crystal & symmetry & case & method & volume per atom [Å3/atom] & experiment \\
\hline
Tl2MgS2 & C2/c & no spin & r2SCAN+rVV10 & 26.4 & - \\
As1 P1 Pd1 & P2$_{1}$3 & - & r2SCAN & 17.0 & - \\
Rh7 Ru5 & R3m & - & r2SCAN & 13.6 & - \\
Ba31 Cl1 H1 O31 & I4mm & - & r2SCAN & 21.5 & - \\
Co1 Ge2 Rh1 & P2$_{1}$/m & - & r2SCAN & 14.2 & - \\
Al3 O6 V1 & R-3 & - & r2SCAN & 8.9 & - \\
Ta3Sb & P4/nmm & - & r2SCAN & 20.5 & Ta3Sb (Pm-3n): volume 18.24 Å³/atom (diffraction) \\
Cs1 Pt1 Rb1 & P6$_{3}$/mmc & - & r2SCAN+rVV10 & 34.1 & - \\
Ba1 Li1 Mg1 Ru1 Si1 & P4/nmm & - & r2SCAN & 23.8 & - \\
As1 O1 Y1 Zn1 & P4/nmm & - & r2SCAN & 17.2 & - \\
Ba16 Hf8 S35 & P1 & - & r2SCAN+rVV10 & 27.0 & - \\
N2 Ni1 O6 & R-3 & - & r2SCAN+U+rVV10 & 10.4 & N2 Ni1 O6 (Pa-3): volume 10.85 Å³/atom (diffraction) \\
Ge1 Sr3 Te1 & Pnma & - & r2SCAN+rVV10 & 38.9 & - \\
O3 Sn2 & R-3 & - & HSE06 & 18.8 & - \\
Ir2 Mn1 & Cm & - & r2SCAN & 14.0 & - \\
YCd2AsSe2 & R3m & - & r2SCAN+rVV10 & 27.0 & - \\